* ilmenite-type LiNbO3 [R-3, rhombohedral], (10-10) plane strained biaxially by +2.4%: DFT (PBEsol) volume 11.4 Å^3/atom; vs experiment: unstrained LiNbO3 (R-3): volume 11.26 Å³/atom (diffraction)
* 4H-Ge: DFT (PBE) volume 24.0 Å^3/atom; vs experiment: Ge (Fd-3m): volume 22.63 Å³/atom (diffraction)
* Li2AsCl [P-6m2, hexagonal], under 6 GPa: DFT (PBEsol) volume 15.7 Å^3/atom
* Pb2AlNbO6 [P4/mmm, tetragonal]: DFT (PBEsol) volume 12.1 Å^3/atom
* Y2Hf2O7 pyrochlore, under uniaxial strain of +1% in the [001] direction: r2SCAN meta-GGA volume 13.0 Å^3/atom
* KLaTi2O6 [P4/mmm, tetragonal]: DFT-LDA volume 11.5 Å^3/atom
* NiAg3 [Pm-3m, cubic]: EAM (force field) volume 15.9 Å^3/atom
* SnCdO2 [Imma, orthorhombic]: DFT-LDA volume 16.2 Å^3/atom
* NaFeN [P63mc, hexagonal], (10-10) plane strained biaxially by -1%: PET-OMat-S+D3(BJ) (machine-learned potential) volume 12.4 Å^3/atom
* ordered Sn0.5Ge0.25Si0.25 [P3m1, trigonal], under uniaxial strain of +2% in the [0001] direction: GFN1-xTB (tight binding) volume 27.8 Å^3/atom
* ordered In0.5Al0.5Sb [Pmc21, orthorhombic]: PET-OMAD-S+D3(BJ) (machine-learned potential) volume 30.6 Å^3/atom
* MgO [P42/mnm, tetragonal]: rigid-ion Morse (force field) volume 12.6 Å^3/atom; vs experiment: MgO (Fm-3m): volume 9.34 Å³/atom (diffraction)
* GaAlAsSb [P3m1, trigonal], under 4 GPa: MACE-MPA-0 (machine-learned potential) volume 25.0 Å^3/atom
* ordered Cd0.5Zn0.5S [P3m1, trigonal], under uniaxial strain of -1.2% in the [1-100] direction: DFT (PBEsol) volume 21.7 Å^3/atom
* SmCo2Al3 [P6/mmm, hexagonal], (0001) plane strained biaxially by +1%: DFT (PBEsol) volume 16.0 Å^3/atom
* HfSn3O8 [I-42m, tetragonal], under 5 GPa: r2SCAN meta-GGA volume 11.1 Å^3/atom
* RbMgHBr2 [Pmmm, orthorhombic]: MACE-MPA-0 (machine-learned potential) volume 25.2 Å^3/atom
* ordered W0.75Mo0.25O3 [Pmm2, orthorhombic], (001) plane strained biaxially by -0.8%: MACE-MPA-0 (machine-learned potential) volume 14.4 Å^3/atom
* In2PAs [P3m1]: r2SCAN meta-GGA volume 27.1 Å^3/atom
* LaFeSi [P4/nmm]: DFT (PBEsol) volume 19.2 Å^3/atom
* TlBiSe2 [R-3m], +2% biaxial strain in the (0001) plane: revPBE volume 32.6 Å^3/atom
* Al5InAs3P3 [P1, triclinic], under uniaxial strain of +1.2% in the [100] direction: DFT (PBEsol) volume 22.5 Å^3/atom
* AgCoOS [R3m]: MACE-MPA-0 (machine-learned potential) volume 13.5 Å^3/atom
* ordered W0.25Mo0.75Te2 [Pm, monoclinic]: PBE+D3(BJ) volume 24.2 Å^3/atom
* SrCuHfO4 [I4mm, tetragonal]: AM05 volume 12.3 Å^3/atom
* t-LaVO4: PET-OMat-S (machine-learned potential) volume 15.6 Å^3/atom; vs experiment: LaVO4 (P21/c): volume 13.91 Å³/atom (diffraction)
* InScO3 [R3m, rhombohedral]: DFT (PBE) volume 13.3 Å^3/atom
* GeSi3 [C2/m], at 4 GPa: PET-OMat-S (machine-learned potential) volume 20.2 Å^3/atom
* Hf2NbSiO8 [Cmm2, orthorhombic]: DFT (PBE) volume 11.3 Å^3/atom
* TaCrP8 [C2, monoclinic]: PET-OMat-S (machine-learned potential) volume 16.1 Å^3/atom
* GaAlNAs [P3m1, trigonal]: DFT-LDA volume 16.2 Å^3/atom
* Ga2NP [P-4m2]: DFT (PBEsol) volume 15.4 Å^3/atom